DFT results

- YCs2BiSeS3 (Pm): DFT (PBEsol) volume 30 Å³ per atom
- Ti3Ru (Immm), under biaxial strain of -1% in the (001) plane: HSE06 hybrid DFT volume 15 Å³ per atom
- L12-ordered CoPt3: PET-OMat-S (machine-learned potential) volume 15 Å³ per atom [experiment: volume 14.06 Å³/atom (diffraction)]
- Y2TeH4 (R-3m): AM05 volume 13 Å³ per atom
- In4AlBi3Sb2 (C2): r2SCAN meta-GGA volume 36 Å³ per atom
- BSiPN4 (R3): MACE-MPA-0 (machine-learned potential) volume 12 Å³ per atom
- Mg4ZnS3Se2 (Cm): HSE06 hybrid DFT volume 23 Å³ per atom
- CaAuSi (Pmma): DFT (PBEsol) volume 22 Å³ per atom
- AuIrSe2 (R-3m): r2SCAN meta-GGA volume 22 Å³ per atom
- CuPS3 (P42/mnm), pressurized to 2 GPa: DFT-LDA volume 18 Å³ per atom
- GaAlAsSb (P3m1): DFT-LDA volume 25 Å³ per atom
- MgHfZrPd (P4mm): mBEEF volume 20 Å³ per atom
- ZrSn2S5Se (P3m1), under biaxial strain of -1.6% in the (0001) plane: HSE06+D3(BJ) volume 22 Å³ per atom
- SnSi5C6 (P31m): mBEEF volume 11 Å³ per atom
- Ru2NiAl3 (P4/mmm): DFT (PBEsol) volume 13 Å³ per atom
- Ga3Al3Sb4As2 (P3m1): WC volume 27 Å³ per atom
- WMoSn (I4/mmm), pressurized to 1.5 GPa: SevenNet-0 (machine-learned potential) (remark: doubtful: it relaxed to a cell whose proportions differ from the given one's by over 8%) volume 20 Å³ per atom
- CdZn2S3 (I-4m2), under biaxial strain of +3% in the (001) plane: DFT (PBEsol) volume 21 Å³ per atom
- InAlGa2TeSe3 (Cm), under biaxial strain of +0.8% in the (100) plane: DFT-LDA volume 27 Å³ per atom
- Y2TiNiCu2Al3 (Amm2): vdW-DF3-opt2 volume 17 Å³ per atom
- Ta3Nb4 (I4/mmm): HSE06 hybrid DFT volume 18 Å³ per atom
- YScPdAg (Amm2): PET-OMat-S (machine-learned potential) volume 22 Å³ per atom
- CsRb2BiF6 (R3), under biaxial strain of +1% in the (0001) plane: PET-MAD-S 1.6 (machine-learned potential) volume 23 Å³ per atom
- WRh3 (Pm-3m): vdW-DF3-opt2 volume 14 Å³ per atom [experiment: WRh3 (P63/mmc): volume 14.00 Å³/atom (diffraction)]
- Nb2FePtSn2 (I-42d), under biaxial strain of +3% in the (100) plane: r2SCANh volume 19 Å³ per atom
- BaNiRuGe2 (F222): r2SCAN meta-GGA volume 21 Å³ per atom
- Mn2N (P63/mmc), under biaxial strain of +2.4% in the (0001) plane: vdW-DF-cx volume 9 Å³ per atom
- NbVAu2 (P4/mmm), under biaxial strain of -0.75% in the (110) plane: optPBE-vdW volume 17 Å³ per atom
- CdHgSeTe (I212121): r2SCAN meta-GGA volume 32 Å³ per atom
- HfTiC (Fmmm): HSE06 hybrid DFT volume 13 Å³ per atom
- Zr3RuZn2 (P4/mmm): HSEsol volume 18 Å³ per atom
- Hg2SnGeP4 (I-4): PBE0-1/3 volume 24 Å³ per atom